* tetragonal tantalum disilicide (I4/mmm): LDA average DOS within approximately ±0.4 eV of the Fermi level 0.287 states/eV per atom
* A15 PdV3: PBEsol+DMFT max. long-lived d moment (PM state) 0.424 μB, largest instantaneous d-shell moment m_inst 1.966 μB
* β-lutetium pyrosilicate, scandium-on-lutetium substitution (Sc_{Lu}), 25% Sc-doped: HSE06 calculated widest gap in the density of states around EF 6.600 eV, calculated energy gap between occupied and unoccupied states 6.600 eV [measured: undoped Lu2Si2O7 (C2/m): optical gap 7.15 eV (10 K, exciton peak in synchrotron VUV luminescence excitation)]
* monoclinic NbTaCdO6 (Cm): MS-PBEl enthalpy of formation -2.35 eV per atom
* D019 InTi3 (P6_3/mmc): BEEF-vdW average DOS within approximately ±0.4 eV of the Fermi level 1.317 states/eV per atom
* Ti3Si5C8 (P3m1): HSE06 enthalpy of formation -0.20 eV per atom
* Sr3SiO5 (P4/ncc), Mg substituting for Sr (6-fold site), 1 in 12: MACE-MPA-0 (machine-learned potential) substitution energy E_sub 1.35 eV
* Zr2AuC (Cmcm), (100) surface, 8.1 Å film: r²SCAN surface energy σ 2.20 J m⁻²
* Hf2NiC (Cmcm), (001) surface, 6.7 Å film: r²SCAN mean nearest-neighbour distance 2.270 angstrom, slab thickness d between the centres of the outermost atoms 5.562 angstrom, minimum interatomic distance 2.154 angstrom
* tetragonal SnNi3Pt4 (I4/mmm), (100)-oriented surface, slab thickness = 7.8 Å: HSE06 calculated Eg 0.00 eV
* monoclinic Pt2IrMo3 (P2/m): HSE06 average DOS within approximately ±0.4 eV of the Fermi level 0.421 states/eV per atom
* Ba2Sr3Ta4O15 (P3m1): r²SCAN enthalpy of formation -3.34 eV per atom